We ran the study of adsorption in HSE06 (starting from r2SCAN's structures) on the (01$\bar{1}$2) surface plane of rhombohedral Ni$_{3}$CoTe$_{8}$ in R$\bar{3}$m and found that its E$_{ads}$(Cl) from HSE06 is -0.19 eV.
When monoclinic Sb$_{3}$O$_{4}$F$_{7}$ in P2$_{1}$/m is calculated with HSE06, the calculated bandgap is 3.40 eV.
We ran an estimate of Ce³⁺'s light (r2SCAN+U ΔSCF and a learned potential's force constants) on CaAl2S4 in Pnma and found that its estimated Ce³⁺ Stokes shift is 0.19 eV and its predicted full width at half maximum of each of the two Ce³⁺ emission sub-bands at 300 K is 173 meV.
When hexagonal In$_{2}$GaAlO$_{6}$ in P$\bar{6}$m2 is calculated with HSE06, the calculated bandgap is 3.55 eV.
We ran r2SCAN on orthorhombic Ni$_{8}$Al$_{2}$Si in Cmmm and found that its calculated bandgap is 0.00 eV.
When orthorhombic TiTaB$_{3}$ in Cmcm is calculated with r2SCAN, the atomic volume is 9.6 Å³ per atom.
We ran r2SCAN on monoclinic CuGeAsTe in C2/m and found that its formation energy is -0.04 eV atom⁻¹.
We ran r2SCAN+rVV10 on trigonal Co$_{20}$TaSe$_{42}$ in P$\bar{3}$ and found that its formation energy is -0.32 eV atom⁻¹.
When trigonal Mg$_{6}$Ir$_{2}$O$_{9}$ in P$\bar{3}$1m is calculated with r2SCAN, the shear modulus μ is 102 GPa and the E is 256 GPa.
We ran r2SCAN on In5Zr8N11 in P-3m1 and found that its formation energy is -1.35 eV atom⁻¹.
We ran r2SCAN on monoclinic Sr$_{2}$Al$_{2}$Ge$_{3}$ in C2/m and found that its magnetic moment is 0.00 μB/atom.
We ran r2SCAN+rVV10 on the (010) surface of Ac2MgZrTe6 in P21/c (slab: large) and found that its CO adsorption energy E$_{ads}$ from the exchange-correlation functional used in this trial is -0.87 eV.
We ran r2SCAN on La3RuIr2In3 in P-62m and found that its E$_{hull}$ (compound itself excluded from the hull) is 23 meV per atom and its density of states at the Fermi energy is 0.81 per eV per atom.
When interstitial H in tetragonal Be$_{5}$Sb$_{2}$Te$_{4}$ in I4$_{1}$/amd is calculated with the study of a defect (r2SCAN+rVV10, against HSE06's band edges), the defect formation enthalpy at mid-gap E$_{F}$ under the growth conditions most favourable to the defect is 1.57 eV.
When trigonal FeCo$_{3}$Al$_{2}$ in P$\bar{3}$m1 is calculated with r2SCAN, the maximum local magnetic moment is 2.90 μB, the J$_{s}$ is 0.88 T, the magnitude of the spin polarization at the Fermi level is 28 % and the energy gain of the FM state over the most stable alternative spin configuration is 59 meV per magnetic atom.
When orthorhombic ferric oxide in Cmc2$_{1}$ is calculated with r2SCAN+U, the maximum local magnetic moment is 3.63 μB, the J$_{s}$ is 0.00 T and the energy gain of the FM state over the most stable alternative spin configuration is -334 meV per magnetic atom. When Fe2O3 (α, R-3c) is measured, the ordered moment is 4.9 μB (for Fe). When Fe2O3 (γ (maghemite)) is measured, the saturation magnetisation is 0.524 T.
When the (10$\bar{1}$3) surface plane of hexagonal Ta$_{4}$Fe$_{3}$ in P6/mmm is calculated with r2SCAN, the γ$_{surf}$ is 2.89 J/m^2.
When the (0001) surface plane of hexagonal Sc$_{3}$Zr$_{2}$Sn$_{3}$ in P6$_{3}$/mcm is calculated with r2SCAN, the non-dissociative CH$_{4}$ adsorption energy with the r2SCAN functional is -0.25 eV.
When orthorhombic Pb$_{2}$ZnSi$_{2}$O$_{7}$ in Fddd is calculated with r2SCAN, the bulk modulus K is 66 GPa.
We ran r2SCAN+rVV10 on the (001) surface of Ag2Ga2Te3S in C2 and found that its γ$_{surf}$ is 0.46 J/m^2.
When tetragonal Ag$_{2}$ZnSiS$_{4}$ in I$\bar{4}$ is calculated with r2SCAN+rVV10, the magnetic moment is 0.00 μB/atom.
When the (310) surface plane of orthorhombic Ca$_{5}$Au$_{2}$Tl$_{4}$ in Pbam is calculated with r2SCAN, the E$_{vac}$ − E$_{F}$ is 3.32 eV.
When orthorhombic InAlP$_{2}$ in Pna2$_{1}$ is calculated with HSEsol, the calculated bandgap is 2.44 eV. As measured, Al0.5In0.5P (alloy, F-43m) has a smallest direct gap of 2.69 eV (film, 5 K).
When orthorhombic MgIn$_{2}$SiN$_{4}$ in Pmn2$_{1}$ is calculated with HSE06, the atomic volume is 12.9 Å³ per atom.
We ran HSE06 on byströmite (magnesium antimonate) and found that its calculated smallest valence-to-conduction band separation at the same k-point is 3.30 eV, its density is 6.02 g/cm^3 and its E$_{hull}$ (compound itself excluded from the hull) is -141 meV per atom. When it is measured, the optical gap is 4.05 eV (the middle of three measurements from 3.86 to 4.3 eV, at an unstated temperature) and the density is 5.7 g/cm³ (bystromite, natural mineral).
We ran DD-RSH-CAM with spin-orbit coupling on orthorhombic BeGeAs$_{2}$ in Pna2$_{1}$ and found that its calculated DD-RSH-CAM direct–fundamental gap difference E$_{g}$,dir − E$_{g}$ is 0.34 eV.
When the (10$\bar{1}$1) surface plane of rhombohedral Ba$_{9}$Pd$_{6}$O$_{2}$ in R$\bar{3}$ is calculated with r2SCAN, the γ$_{surf}$ is 0.45 J/m^2.
When Y4N2Te3 in C2/m is calculated with r2SCAN, the bulk modulus K is 57 GPa.
When cubic Sc$_{6}$Nb$_{21}$C$_{26}$ in Fm$\bar{3}$m is calculated with r2SCAN, the magnetic moment is 0.00 μB/atom.
When cubic Cd$_{2}$GeS$_{4}$ in Fd$\bar{3}$m is calculated with r2SCAN, the density is 4.70 g/cm^3, the E$_{hull}$ (compound itself excluded from the hull) is 139 meV per atom and the E$_{coh}$ is 3.05 eV atom⁻¹.
We ran r2SCAN on a neutral O monovacancy in orthorhombic Mg$_{29}$Zn$_{8}$Sc$_{2}$O$_{40}$ in Pmm2 and found that its vacancy-induced change in total magnetic moment is 0.00 μB.
We ran r2SCAN+rVV10 on monoclinic Ag$_{2}$HfI$_{2}$Cl$_{4}$ in P2/c and found that its density is 4.91 g/cm^3, its E$_{hull}$ (compound itself excluded from the hull) is 13 meV per atom and its E$_{coh}$ is 3.66 eV atom⁻¹.